| Compound | Symmetry | Case | lab value | Method | Remark | Result |
|---|---|---|---|---|---|---|
| Hf2Sn | I4/mmm, tetragonal | - | - | optB88-vdW | - | cell volume per atom 21.8 Å³ per atom |
| PtPdIn | C2/m | +5.4% shear strain between [010] and [001] | - | r2SCAN meta-GGA | - | density of states within about 0.2 eV of the Fermi energy 0.311 states/eV per atom; strain energy per atom 9.490 meV per atom; shear stress component 3.416 GPa |
| ordered LaCoGe0.5Si0.5 | P4mm, tetragonal | - | - | DFT (PBEsol) | - | compression modulus 65 GPa |
| RbIn2TlSe4 | P-6m2, hexagonal | (10-10) in-plane biaxial strain of -2% | - | SCAN+rVV10 | - | calculated energy band gap 0.84 eV |
| TiTa2Ru | Immm, orthorhombic | - | - | r2SCAN meta-GGA | - | calculated density 12.98 g/cm^3; mean nearest-neighbor separation 2.733 Å; lattice parameter along the a axis 3.174 Å; lattice constant b 4.444 Å; c lattice constant 9.266 Å; average of the 14 shortest interatomic distances from the Ta site 2.955 Å |
| RbBe4As3 | P4/mmm, tetragonal | - | - | DFT (PBEsol) | - | electron effective mass 0.37 mₑ |
| La2NiP2 | I4/mmm, tetragonal | (100) in-plane biaxial strain of -1.5% | - | HSE06 hybrid DFT | - | density of states within about 0.2 eV of the Fermi energy 0.160 states/eV per atom; strain energy per atom 4.721 meV per atom; mean in-plane stress σ∥ (positive = tensile) -2.046 GPa |
| Al5BN6 | P31m, trigonal | +3% uniaxial strain parallel to [0001] | - | r2SCAN meta-GGA | - | lowest zone-center optical phonon frequency (negative if imaginary) 260.4 cm-1; lattice thermal conductivity (κxx + κyy + κzz)/3 at 300 K 109.7 W m-1 K-1; phonon thermal conductivity perpendicular to the c-axis at 300 K 110.7 W m-1 K-1; c-axis lattice thermal conductivity at 300 K 107.7 W m-1 K-1; directionally averaged lattice thermal conductivity at 300 K without isotope scattering 110.3 W m-1 K-1 |
| Ba2RuRhPb2 | P-4m2, tetragonal | - | - | PET-MAD-S 1.6 (machine-learned potential) | - | shear modulus (VRH average) 19.51 GPa; modulus of elasticity (Hill average) 49.58 GPa; elastic stiffness constant C11 77.22 GPa; elastic stiffness constant C12 30.89 GPa; elastic stiffness constant C13 21.21 GPa; elastic stiffness constant C33 42.04 GPa |
| TiNbVW | F-43m, cubic | ε_biax = +1.5% in the (001) plane, all other strains zero | - | vdW-DF3-opt2 | - | calculated energy band gap 0.00 eV |
| BaPbSe2 | P6_3/mmc, hexagonal | lattice parameters set to BaCaSe2 values | - | HSE12+SOC | - | calculated minimum direct energy gap 1.744 eV |
| Zr2Si | I4/mcm | on the lattice of Zr2Ge | - | HSE06 hybrid DFT | without LO-TO splitting | highest Γ-point phonon frequency 329 cm-1 |
| ZrRhPdAu | Pmmm, orthorhombic | +1.6% uniaxial strain parallel to [010] | - | rev-vdW-DF2 | - | cell volume per atom 16.5 Å³ per atom |
| PbCuAgGeS3Se | P1, triclinic | - | - | PET-OMat-S (machine-learned potential) | - | cell volume per atom 23.5 Å³ per atom |
| Y2GaSi2 | Immm, orthorhombic | - | - | HSE12s | - | density of states within about 0.2 eV of the Fermi energy 0.410 states/eV per atom |
| CaFe2Si2 | I4/mmm | -2% uniaxial strain along [100] | - | DFT (PBEsol) | - | density of states within about 0.2 eV of the Fermi energy 0.813 states/eV per atom; spin polarization around the Fermi energy -45.94 %; largest local spin magnetic moment μ_spin 0.807 μ_B; strain energy per atom 2.990 meV per atom; longitudinal stress in uniaxial tension (+) or compression (−) -2.980 GPa |
| C15 LaRu2 | Fd-3m, cubic | - | band gap 0 eV (a metal, no gap) | r2SCAN meta-GGA | - | calculated energy band gap 0.00 eV |
| Ag2HgGeS4 | I-42m, tetragonal | (001) in-plane biaxial strain of -3% | - | DFT-LDA | - | lowest zone-center optical phonon frequency (negative if imaginary) 25.09 cm-1 |
| SrHg3Ga | I4mm | -0.75% uniaxial strain along [100] | - | r2SCAN+SOC | - | density of states within about 0.2 eV of the Fermi energy 0.405 states/eV per atom |
| ordered CuScS1.5Te0.5 | C2, monoclinic | - | - | vdW-DF3-opt2 | - | E_form -1.19 eV/atom |
| Cr3Co4Ge2 | P-3m1, trigonal | - | - | DFT (PBEsol) | - | cell volume per atom 11.3 Å³ per atom |
| MgThBr6 | C2/m, monoclinic | - | - | PET-MAD-S 1.6+D3(BJ) (machine-learned potential) | - | cell volume per atom 32.7 Å³ per atom |
| SbSeO | I4/mmm | - | - | HSE06 hybrid DFT | - | cell volume per atom 19.0 Å³ per atom |
| KAu2P2 | I4/mmm, tetragonal | - | - | DFT (PBEsol) | - | E_form -0.18 eV/atom |